Calculated properties

Experimentally, EuVO4 (I41/amd) has a = 7.21, c = 6.36 Å (powder XRD). Calculations on EuVO₄ [I4₁/amd, tetragonal] with BLYP yield a cell parameter a of 7.411 Å and a lattice parameter c of 6.488 Å. Measurements on FeOCl (Pmmn) find a = 3.79 Å (on the paper's own axes). With HSEsol, we obtain for FeOCl [Pmmn] a cell parameter a of 3.281 Å, a cell length b of 3.742 Å and a lattice parameter c of 8.329 Å. As measured, EuOs4Sb12 (Im-3) has a = 9.325 Å (single crystal, 296 K, single-crystal X-ray diffraction). With HSE06+D3, we obtain for filled skutterudite EuOs₄Sb₁₂ a cell parameter a of 9.185 Å. Experimentally, Cs2SnI6 (Fm-3m) has a = 11.628 Å (293 K, diffraction). With r2SCAN, we obtain for Cs₂SnI₆ [Fm3̄m, cubic] a cell parameter a of 11.840 Å. In experiments on KCoF3 (Pm-3m), a = 4.069 Å (cubic, single crystal, 294.6 K, X-ray Bond technique). With PBE, we obtain for perovskite KCoF3 [Pm-3m] a cell parameter a of 4.115 Å. Calculations on TlInP₂Se₆ [P1̄, triclinic] with AM05 (remark: it relaxed far from the starting structure) yield a cell parameter a of 6.499 Å, a cell length b of 8.420 Å, a lattice parameter c of 12.132 Å, a unit-cell parameter α of 104.86 °, a lattice angle β of 94.60 ° and a lattice angle γ of 105.54 °. Measurements on MgCr2O4 (Cmcm) find a = 2.851, b = 9.489, c = 9.679 Å (powder, X-ray diffraction, on the paper's own axes). Calculations on CaTi2O4-type MgCr₂O₄ with r²SCAN0 yield a cell parameter a of 2.836 Å, a cell length b of 9.444 Å and a lattice parameter c of 9.618 Å. With PBE0, we obtain for red bronze KMo3O9 [C2/m] a cell parameter a of 15.243 Å, a cell length b of 7.630 Å, a lattice parameter c of 6.398 Å and a lattice angle β of 92.72 °. In the lab, FeAl (Pm-3m) shows a = 2.909 Å (CsCl type). With optB86b-vdW, we obtain for FeAl [Pm3̄m, cubic] a cell parameter a of 2.858 Å. With r²SCANh, we obtain for Sr2YTaO6 [P21/c] a cell parameter a of 5.797 Å, a cell length b of 5.871 Å, a lattice parameter c of 10.052 Å and a lattice angle β of 125.04 °. In experiments on CsGeB3O7 (Pna21), a = 9.542, b = 9.823, c = 7.009 Å (293 K, diffraction, on the paper's own axes). Calculations on CsGeB₃O₇ [Pna2₁, orthorhombic] with vdW-DF3-opt2 yield a cell parameter a of 9.564 Å, a cell length b of 9.690 Å and a lattice parameter c of 7.027 Å. In experiments on IrGe (Pnma), a = 5.611, b = 3.49, c = 6.281 Å (diffraction, on the paper's own axes). Calculations on IrGe [Pnma, orthorhombic] with PBEsol yield a cell parameter a of 5.545 Å, a cell length b of 3.571 Å and a lattice parameter c of 6.240 Å. As measured, Li3N (P6/mmm) has a = 3.648, c = 3.875 Å (α). Calculations on alpha-Li₃N with r²SCAN+D4 yield a cell parameter a of 3.601 Å and a lattice parameter c of 3.845 Å. As measured, RbTi2(PO4)3 (R-3c) has a = 8.35, c = 23.43 Å (rhombohedral). Calculations on RbTi₂(PO₄)₃ [R3̄c, rhombohedral] with optB88-vdW yield a cell parameter a of 8.360 Å and a lattice parameter c of 23.803 Å. Experiment gives Ca3Fe2Si3O12 (Ia-3d) a = 12.068 Å (350 K, diffraction). With vdW-DF-cx, we obtain for andradite garnet Ca₃Fe₂Si₃O₁₂ a cell parameter a of 12.067 Å. In the lab, PtSi (Pnma) shows a = 5.577, b = 3.587, c = 5.916 Å (diffraction, on the paper's own axes). Calculations on orthorhombic PtSi with vdW-DF-cx yield a cell parameter a of 5.617 Å, a cell length b of 3.608 Å and a lattice parameter c of 5.936 Å.